Calculated properties

Compound, Space group, System, experimental value, Method, Result
SnMnTl2Te4, I-42m, -, "volume = 31.72 Å³/atom (175 K, diffraction)", MACE-MPA-0 (machine-learned potential), volume 34 Å³/atom
RhBa3C3N3, P6_3/m, external pressure of 8 GPa, -, DFT-r2SCAN, calculated band gap 0.6 eV
Se2S, P1, -1.2% (001) biaxial strain, -, r2SCAN+rVV10, volume 29 Å³/atom
β-arsenic telluride, -, +0.75% (0001) biaxial strain, "unstrained As2Te3 (monoclinic, C2/m): band gap = 1.0 eV (0 K)", HSE06+D3, "calculated smallest direct gap 0.360 eV; energy relative to the unstrained cell 0.897 meV/atom; mean in-plane stress, positive in tension 0.703 GPa"
Cu2SrO2, I4_1/amd, -, band gap = 3.3 eV (298 K), DD-RSH-CAM, calculated band gap 4.0 eV
GaSc3Lu2N6, Pm, -, -, DFT-PBEsol, volume 12 Å³/atom
tungsten thiotetrabromide (WSBr4), P-1, external pressure of 1 GPa, -, DD-r2SCANH, calculated smallest direct gap 2.638 eV
Pb7S5Se2, C2/m, -1.5% (001) biaxial strain, -, DFT-HSE06, "calculated smallest direct gap 0.749 eV; energy relative to the unstrained cell 3.801 meV/atom; mean in-plane stress, positive in tension -1.508 GPa"